InGaO3 (R3) | MACE-MPA-0 (machine-learned potential) | formation energy -1.79 eV/atom
InTe (indium(II) telluride) (C2/m), pressurized to 1.5 GPa | PBE+D3(BJ) | volume 28.6 Å³/atom; vs measured: InTe (Fm-3m) at ambient pressure: volume = 29.22 Å³/atom (diffraction)
Pb3C2Ge (P3m1) | GGA-PBE | density 8.488 g/cm³ | mean distance to the nearest neighbour 2.392 Å | lattice constant a 3.973 Å | lattice constant c 10.28 Å | mean distance from the Pb site to its first shell of neighbours 2.378 Å
AgCoO2 (silver cobaltite) (R-3m) | revPBE | volume 11.2 Å³/atom
Cu2PbO2 (C2/c), +4.5% [100]/[010] shear strain | GGA-PBE | energy relative to the unstrained cell 1.419 meV/atom | shear stress 0.681 GPa
BiScSTe2, nanosheet, isotropic in-plane strain of +1% | r2SCAN meta-GGA | mean distance to the nearest neighbour 2.909 Å | height between the outermost atoms 6.743 Å | shortest distance from S to its first shell of neighbours 2.840 Å | longest distance from S to its first shell of neighbours 3.047 Å
Pb4S3Se (R-3m), at 6 GPa | MACE-MPA-0 (machine-learned potential) | volume 25.4 Å³/atom
CaRu2HfO6 (R32), at the lattice parameters of CaAl2HfO6 | GGA-PBE | net magnetic moment 0.17 μB/atom
Li9Ge4 (P63/mmc) | GGA-PBE (remark: without LO-TO splitting) | highest zone-center phonon frequency 420 cm-1
W2NbGeSi5 (Cm) | GGA-PBE | formation energy -0.32 eV/atom
SrPbCrNbO6 (F-43m), -2.25% biaxial strain parallel to (001), zero out-of-plane strain | GGA-PBE | mean distance to the nearest neighbour 2.109 Å | shortest distance from Pb to its first shell of neighbours 2.753 Å | longest distance from Pb to its first shell of neighbours 2.785 Å
Li7Sn2 (Cmmm) | GGA-PBE | density of states within about 0.4 eV of the Fermi level 0.171 states/eV per atom | shear modulus (Hill average) 24.29 GPa | Young's modulus (Hill average) 56.37 GPa | Poisson's ratio (Hill average) 0.160 | longitudinal speed of sound in a polycrystal 4.494 km/s | transverse speed of sound in a polycrystal 2.858 km/s